First-principles data

At the DFT-r2SCAN level, the (100) surface of Ba3Ca4H12BrCl in I4mm (remark: perhaps lowered by a distortion) shows a surface energy γ of 0.47 J/m2.
According to DFT-r2SCAN, Ta₄HgTe₂ in I4/mmm, No. 139 has an E_f of -0.21 eV/atom.
At the BEEF-vdW level, LiSr₂TaO₅ in Ima2, No. 46 shows an atomic volume of 14.0 Å³ per atom.
At the DFT-r2SCAN level, Ag₃Cl₂F₂ in P1̄, No. 2 (remark: the magnetic order is undecided) shows a net spin moment of 0.09 Bohr magnetons per atom.
At the DFT-r2SCAN level, Ca₅YGe₃(101) in Imm2, No. 44 shows a surface energy γ of 0.61 J/m2.
According to r²SCAN+D4, Hf₃SbS in P4/nmm, No. 129 has a crystal density of 11.16 g/cc, an energy above the convex hull of competing phases of 214 meV atom⁻¹ and a total density of states (TDOS) at E_F of 0.55 per eV per atom.
According to DFT-HSE06, Rb₇InTe₄ in R3̄m, No. 166 has a calculated smallest valence-to-conduction band separation at the same k-point of 2.21 eV and a bandgap calculated with spin–orbit coupling (SOC) of 2.07 eV.
According to DFT-HSE06, pyrochlore Er₂V₂O₇ has an E_f of -3.19 eV/atom.
At the DFT-r2SCAN level, ordered CsLiSe₀.₅S₀.₅(001) in P4/nmm, No. 129 shows a depth of the valence band maximum below the vacuum level in semilocal DFT of 2.24 eV and an electron affinity at the semilocal level of -0.64 eV.
According to r²SCAN+rVV10, scheelite-type BaWO₄ in I4₁/a, No. 88 has a crystal density of 6.44 g/cc, an energy above the convex hull of competing phases of -64 meV atom⁻¹ and a cohesion energy of 6.55 eV/atom. When it is measured, the density is 6.4 g/cm³ (tetragonal).
According to DFT-r2SCAN, Mg₅Cr₇O₁₆ in C222₁, No. 20 has an E_f of -2.64 eV/atom.
At the DFT-HSE06 level, Sn12Ge3IrO31F in Fmm2 shows an atomic volume of 11.5 Å³ per atom.
At the DFT-r2SCAN level, LaScN2 in R-3m shows a Wulff-averaged surface energy of 0.60 J/m2, a relative area of the most exposed facet family in the Wulff construction of 100 %, a Wulff shape flatness of 1, an elongation of the equilibrium crystal shape of 1.02, a sphericity of the Wulff shape of 0.81 and a nanoparticle formation energy (size 5 nm) of -1.576 eV/atom.
According to RPBE, Fe2P-type Pd₂Ge(112̄1) has an E_ad of C using RPBE of 3.36 eV, a *CH₃ adsorption energy ΔE from RPBE of 0.89 eV and an energy of adsorption of C minus that of CH₃ using the Hammer–Hansen–Nørskov revised PBE (RPBE) functional of 2.47 eV.
At the DFT-r2SCAN level, Ca₃MoO₆ in R3̄, No. 148 shows a crystal density of 3.76 g/cc, an energy above the convex hull of competing phases of -4 meV atom⁻¹ and a cohesion energy of 5.83 eV/atom.
According to DFT-HSE06, clinopyroxene MgGeO₃ in C2/c, No. 15 has a calculated band gap of 4.55 eV. As measured, MgGeO3 (Pbca) has an optical gap of 5.68 eV (polycrystal, 295 K, diffuse reflectance).